Simulation summary

| Formula | Space group | Case | Theory | Volume [Å³ per atom] | experimental value |
|---|---|---|---|---|---|
| AlNbRu2 | P4/mmm | - | PET-OMAD-S (machine-learned potential) | 14 | AlNbRu2 (Fm-3m): volume = 14.43 Å³/atom (diffraction) |
| WO3 | P4/nmm | -0.8% biaxial strain in the (001) plane | PET-MAD-S 1.6 (machine-learned potential) | 14 | unstrained WO3 (P4/nmm): volume = 13.83 Å³/atom (diffraction) |
| Cr2Mn3B2 | C2/c | - | PBE | 10 | - |
| Hf2ZrGeO8 | Cmmm | - | MACE-MPA-0 (machine-learned potential) | 12 | - |
| AsIn4P2Sb | Pmm2 | +1.5% [010] uniaxial strain | PBE | 30 | - |
| Ge3O8Si | Pmmm | - | rigid-ion Morse (force field) | 9 | - |
| CsCl-type IrZr | - | - | PBE | 18 | volume = 18.26 Å³/atom (diffraction) |
| Lu2YAl3O9 | Cmmm | - | PBE | 10 | - |
| rock-salt ScP | Fm-3m | - | r²SCAN | 19 | volume = 18.74 Å³/atom (diffraction) |
| Ge2Sb2SeTe4 | Cm | - | PBEsol | 29 | - |
| thallium pyrovanadate | P-3m1 | +1% [1-100] uniaxial strain | PET-MAD-S 1.6 (machine-learned potential) | 18 | unstrained Tl4V2O7 (P-3m1): volume = 18.17 Å³/atom (293 K, diffraction) |
| AgAuBiPd | R-3m | external pressure of 10 GPa | PET-MAD-S 1.6 (machine-learned potential) | 18 | - |